Computed values

orthorhombic WVO4 (Pbcn) was studied in r2SCAN meta-GGA, where its average volume per atom equals 10.5 Å³ per atom.
Measurements on BaZnSi (P63/mmc) find a volume of 26.90 Å³/atom (diffraction). Within r2SCAN meta-GGA, BaZnSi (P4/nmm) is found to have an average volume per atom of 25.7 Å³ per atom.
Experiment gives HfY2S5 (Pnma) a volume of 19.96 Å³/atom (diffraction). Within r²SCAN+rVV10, orthorhombic HfY2S5 (Pnma) is found to have an average volume per atom of 20.0 Å³ per atom.
Within r2SCAN meta-GGA, trigonal Zn2Ni (P-3) is found to have an average volume per atom of 12.3 Å³ per atom.
Within r2SCAN meta-GGA, CoCu21Ge3 (Cmcm) is found to have an average volume per atom of 11.8 Å³ per atom.
Within r2SCAN meta-GGA, tetragonal SnAu4Pd5 (P4/m) is found to have an average volume per atom of 16.4 Å³ per atom.
In experiments on Ni(NO3)2 (Pa-3), the volume is 10.85 Å³/atom (diffraction). Within r²SCAN+U+rVV10, triclinic nickel dinitrate (P-1) is found to have an average volume per atom of 11.1 Å³ per atom.
Within r²SCAN+rVV10, trigonal BAsO3 (P-3) is found to have an average volume per atom of 13.9 Å³ per atom.
Within r²SCAN+rVV10, monoclinic Si3SeS5 (C2/m) is found to have an average volume per atom of 24.9 Å³ per atom.
HfWC2 (P63/mmc) was studied in r2SCAN meta-GGA, where its average volume per atom equals 11.2 Å³ per atom.
Within r2SCAN meta-GGA, orthorhombic Pt3Co2Nb10 (Pnnm) is found to have an average volume per atom of 16.4 Å³ per atom.
Within r2SCAN meta-GGA, orthorhombic CsB2C4N (Amm2) is found to have an average volume per atom of 14.8 Å³ per atom.
Within r2SCAN meta-GGA, rhombohedral InLaSe2 (R-3m) is found to have an average volume per atom of 31.9 Å³ per atom.
tetragonal Cd3Te2Br2 (P-4m2) was studied in r²SCAN+rVV10, where its average volume per atom equals 33.3 Å³ per atom.
Within r2SCAN meta-GGA, Ni15O14 (C2/m) is found to have an average volume per atom of 9.2 Å³ per atom.
hexagonal Nb4SiSe8 (P6_3mc) was studied in r²SCAN+rVV10, where its average volume per atom equals 20.9 Å³ per atom.
Within r2SCAN meta-GGA, orthorhombic In3Rh5 (Cmmm) is found to have an average volume per atom of 15.8 Å³ per atom.
Within r2SCAN meta-GGA, orthorhombic Ga2Ni (Immm) is found to have an average volume per atom of 14.5 Å³ per atom.
In experiments on SO3 (Pna21), the volume is 14.49 Å³/atom (diffraction). Within r²SCAN+rVV10, SO3 (R-3c) is found to have an average volume per atom of 7.6 Å³ per atom.
Ce2AsO2 (Pnma) was studied in r2SCAN meta-GGA, where its average volume per atom equals 18.5 Å³ per atom.
monoclinic LiBiO4H2 (Pm) was studied in r²SCAN+rVV10, where its average volume per atom equals 10.3 Å³ per atom.
Within r2SCAN meta-GGA, CsBaCaH3S (P4/nmm) is found to have an average volume per atom of 23.7 Å³ per atom.
Experimentally, Sn2Ag3Si3P6 (I-43m) has a volume of 19.60 Å³/atom (diffraction). Within r²SCAN+rVV10, cubic Sn2Ag3Si3P6 (I-43m) is found to have an average volume per atom of 19.9 Å³ per atom.
Fe6Co6Si5Te3 (P-6) was studied in r2SCAN meta-GGA, where its average volume per atom equals 14.6 Å³ per atom.